DFT results

Within PBEsol, SrMg₂PtPb [I4mm] is found to have a V/N of 25 Å^3/atom. SnGe₅ [P3m1] was studied in r²SCAN, where its V/N equals 25 Å^3/atom. Within HSEsol, In₃Al₂Ga₂SbAs₆ [Cm] is found to have a V/N of 25 Å^3/atom. Au3GaBi2 [I4/mmm] was studied in r²SCAN, where its V/N equals 24 Å^3/atom. Within vdW-DF-cx, Sn₃Pb₅ [P-43m] is found to have a V/N of 39 Å^3/atom. In experiments on unstrained CoPt3 (Pm-3m), the volume is 14.06 Å³/atom (diffraction). CoPt₃ [Pm-3m] ((001) plane strained biaxially by +1.5%) was studied in HSE06, where its V/N equals 15 Å^3/atom. TiPtS₃Se [P3m1] ((0001) plane strained biaxially by +0.8%) was studied in r2SCAN+D3(BJ), where its V/N equals 20 Å^3/atom. pyrite-type PdN₂ was studied in SCAN+rVV10, where its V/N equals 10 Å^3/atom. MgZnO₂ [P4/nmm] (+1.5% strain applied along the [100] axis) was studied in rigid-ion Morse (force field), where its V/N equals 9 Å^3/atom. Mg₂Pt₄Ag₂B [I4/mmm] was studied in r²SCAN, where its V/N equals 15 Å^3/atom. Within PBEsol, RbMgSbCl₆ [P312] is found to have a V/N of 31 Å^3/atom. Ge₂Sn₃Si₂C [Amm2] was studied in PBEsol, where its V/N equals 23 Å^3/atom. Within PET-MAD-S 1.6 (machine-learned potential), half-Heusler HfPtGe is found to have a V/N of 19 Å^3/atom. Experimentally, Mg2Si (Fm-3m) at ambient pressure has a volume of 21.34 Å³/atom (diffraction). Mg2Si [Fm-3m] (at 6 GPa) was studied in HSE12s, where its V/N equals 19 Å^3/atom. RuGe [Pnma] was studied in OFR2, where its V/N equals 15 Å^3/atom. Within CHGNet 0.3.0+D3(BJ) (machine-learned potential), GaAl₃N₄ [R3m] ((0001) plane strained biaxially by -1%) is found to have a V/N of 11 Å^3/atom. In experiments on unstrained NaF (Fm-3m), the volume is 12.44 Å³/atom (303 K, diffraction). B1 NaF ((111) plane strained biaxially by -3%) was studied in r²SCAN, where its V/N equals 12 Å^3/atom. Nb₃WS₈ [R3m] was studied in r2SCAN+D3(BJ), where its V/N equals 19 Å^3/atom. Ca₄As₂ClI [R-3m] was studied in HSE06, where its V/N equals 29 Å^3/atom. Within HSE06, CaAuCuSi₂ [I-4m2] is found to have a V/N of 18 Å^3/atom. Within rev-vdW-DF2, TiNbGe2As2 [P4mm] is found to have a V/N of 17 Å^3/atom. B₂NP [I-42d] (+1% strain applied along the [100] axis) was studied in vdW-DF-cx, where its V/N equals 9 Å^3/atom. Sc3PdNi2 [P4/mmm] was studied in vdW-DF, where its V/N equals 17 Å^3/atom. Within HSE06, AuCu₄Ag [F-43m] is found to have a V/N of 14 Å^3/atom. Ti2AlN [R3m] was studied in PBEsol, where its V/N equals 13 Å^3/atom. Cu₃MoN₄ [Pmn2₁] was studied in PET-OMat-S (machine-learned potential), where its V/N equals 12 Å^3/atom. Experimentally, unstrained Si (Fd-3m) has a volume of 20.02 Å³/atom (diffraction). lonsdaleite Si ((11-20) plane strained biaxially by -1%) was studied in spline MEAM (force field), where its V/N equals 20 Å^3/atom. Within HSE06, Nb3Pd [Cmmm] is found to have a V/N of 17 Å^3/atom. Within r²SCAN, Co₃Al₂Si [P4/mmm] is found to have a V/N of 11 Å^3/atom. Within LDA, CuPt-ordered Ga₂AsSb [R3m] is found to have a V/N of 25 Å^3/atom. Within SevenNet-l3i5 (machine-learned potential), YScIn2N4 [I-4m2] is found to have a V/N of 13 Å^3/atom. Within HSE12s, MgRhPdGa [F-43m] is found to have a V/N of 14 Å^3/atom.